Calculated properties

Cd1 Li2 Si1 Te4 (I-42m), under uniaxial strain of -0.75% in the [001] direction by PBEsol -> elastic strain energy 0.110 meV atom⁻¹, σ (uniaxial, tension positive) -0.155 GPa
Pt1 Si3 Zr1 (P2/m), same cell size and shape as ZrNiSi3 by r2SCAN+rVV10 -> calculated E_gap 0.00 eV
urea (CH4N2O), under 3 GPa pressure by HSE06+D3 -> average electron effective mass 0.78 m0
CdZn6Se7 (R3m), -0.75% biaxial strain in the (0001) plane by HSE06 -> calculated smallest valence-to-conduction band gap at the same k-point 1.899 eV, harmonic average of the effective mass of holes over crystal directions 0.450 m0, elastic strain energy 1.011 meV atom⁻¹, mean in-plane stress (negative in compression) -0.909 GPa
In1 Mn1 Ta2 (P4/mmm) by vdW-DF2 -> vL (polycrystal) 4.115 km s⁻¹, polycrystalline transverse sound velocity 2.120 km s⁻¹, θD from elastic constants 267.6 K
Ag2 Hg5 V1 (I4/mmm) by PBEsol -> polycrystalline transverse sound velocity 1.209 km s⁻¹, θD from elastic constants 152.3 K
rocksaline MgMoN2, under uniaxial strain of +1% in the [11-20] direction by PBEsol0 -> calculated smallest valence-to-conduction band gap at the same k-point 3.084 eV
hexagonal GaS, under uniaxial strain of +0.75% in the [11-20] direction by rev-vdW-DF2 -> calculated E_gap 1.37 eV [measured: unstrained GaS (P63/mmc): band gap 2.5 eV]
Ge4 Ir8 Li3 Zn1 (I4/mmm) by r2SCAN -> heat of formation -0.25 eV/atom
C5H10N2O6 (P21), under 2 GPa pressure by r2SCAN+D3(BJ) -> lattice parameter a 6.179 Å, cell length b 6.644 Å, lattice parameter c 8.871 Å, density 1.774 g/cc, mean NN distance 1.088 Å, shortest center-to-vertex distance in the O coordination polyhedron 0.993 Å [measured: C5H10N2O6 (P21): a = 6.641, b = 6.916, c = 9.05 Å (80 K, X-ray diffraction, on the paper's own axes)]
Cd1 In2 O6 Si1 (R-3) by HSE06 -> lattice parameter a 5.439 Å, lattice parameter c 13.32 Å, density 6.801 g/cc, mean NN distance 1.912 Å
Mn4GeC2As (P-6m2) by MACE-MPA-0 (machine-learned potential) -> heat of formation -0.11 eV/atom